{"compound": "Zn3Cd2In2S8", "space_group": "F222", "system": "-3.6% biaxial strain in the (001) plane", "method": "DFT (PBEsol)", "volume [Å³/atom]": 21.8}
{"compound": "monoclinic In2Na2OSe3", "space_group": "C2", "method": "HSE06 hybrid DFT", "volume [Å³/atom]": 26.0}
{"compound": "hexagonal IrCsTe2", "space_group": "P63/mmc", "method": "DFT (PBEsol)", "volume [Å³/atom]": 29.8}
{"compound": "3R-MoTe2", "system": "+1.5% biaxial strain parallel to (0001)", "method": "rev-vdW-DF2", "volume [Å³/atom]": 26.2, "experiment": "unstrained MoTe2 (P63/mmc): volume 24.96 Å³/atom (diffraction)"}
{"compound": "Nb4CuAgAl6", "space_group": "C2/m", "method": "r²SCAN+rVV10", "volume [Å³/atom]": 15.9}
{"compound": "orthorhombic Ga3In2BSb6", "space_group": "Pmm2", "method": "r2SCAN meta-GGA", "volume [Å³/atom]": 28.9}
{"compound": "tetragonal CuTiZr", "space_group": "I4mm", "method": "r²SCAN+SOC", "volume [Å³/atom]": 17.2}
{"compound": "wurtzite InN", "system": "uniaxial strain ε = -1.6% along [11-20]", "method": "HSE06 hybrid DFT", "volume [Å³/atom]": 15.4, "experiment": "unstrained InN (P63mc): volume 15.39 Å³/atom (diffraction)"}
{"compound": "β-PbF2", "method": "DFT-LDA", "volume [Å³/atom]": 16.3, "experiment": "volume 18.02 Å³/atom (diffraction)"}
{"compound": "hexagonal BaHSCl", "space_group": "P63mc", "method": "PET-OMAD-S (machine-learned potential)", "volume [Å³/atom]": 25.2}
{"compound": "monoclinic NiSr2BaO4", "space_group": "C2/c", "system": "at 7.5 GPa", "method": "rigid-ion Morse (force field)", "volume [Å³/atom]": 15.6}
{"compound": "monoclinic AlIn3Sb3As", "space_group": "Cm", "method": "HSE06 hybrid DFT", "volume [Å³/atom]": 31.7}
{"compound": "Cd2ZnS3", "space_group": "P63mc", "method": "DFT (PBEsol)", "volume [Å³/atom]": 22.8}
{"compound": "cubic Mg6GeO8", "space_group": "Fm-3m", "system": "at 12 GPa", "method": "PET-OMat-S (machine-learned potential)", "volume [Å³/atom]": 9.5}
{"compound": "orthorhombic PdNO2F6", "space_group": "Cmmm", "system": "at 1.5 GPa", "method": "rVV10", "volume [Å³/atom]": 12.1}
{"compound": "monoclinic SrBaGe4As4", "space_group": "P2/m", "method": "DFT-LDA", "volume [Å³/atom]": 23.4}